DFT results

formula	symmetry	method	mean atomic volume [Å³ per atom]	observed
hexagonal Co$_{2}$Si	P6$_{3}$/mmc	PBEsol	10.3	Co2Si (Pnma): volume 10.89 Å³/atom (diffraction)